First-principles data

Calculations on Mo replacing Y in M-yttrium niobate (1 in 4) with GW (G₀W₀@r2SCAN) yield a theoretical HOMO-LUMO energy gap ΔE_HL of 2.547 eV.
With GGA-PBEsol, we obtain for ferric arsenate [Pmn2_1, orthorhombic] (remark: not the ground state) a maximum site-projected spin moment of 3.965 μB. Experiment gives FeAsO4 (P21/c) an ordered moment of 4.01 μB (for Fe, 4.2 K, time-of-flight neutron powder diffraction).
Calculations on Cr substituting for Zr in cubic BaZrO3 [Pm-3m] (25% Cr) with r²SCAN (remark: doubtful: the run may have ended in a false, metastable or unconverged electronic or spin state) yield a theoretical HOMO-LUMO energy gap ΔE_HL of 0.000 eV.
Calculations on LaYBi [P4/nmm] with r2SCAN+SOC (remark: doubtful: it includes the strain energy of another functional's geometry) yield a formation energy from the elements of -0.84 eV/atom.
Calculations on niobium palladium silicide (Nb2PdSi2) [P4/mbm, tetragonal] with GGA-PBEsol yield a bulk modulus of 204 GPa.
Calculations on the (010) face of platinum boride (Pt2B) [Pnnm, orthorhombic] (11.2 Å film) with r²SCAN yield a nearest-neighbor distance averaged over all atoms of 2.126 Å, a film thickness t from the outermost nuclear positions of 10.03 Å and a shortest interatomic distance of 2.082 Å.
With GGA-PBEsol, we obtain for a L21 TaNi2Ga(110) slab (4.2 Å film) a D(E) averaged from about 0.2 eV below to about 0.2 eV above E_F of 0.702 states/eV per atom.
With DFT-LDA, we obtain for the (10-11) surface of Nb7Ir6 [R-3m] (8.9 Å film) (remark: doubtful: it includes the strain energy of another functional's geometry) a specific surface energy of 3.22 J m⁻².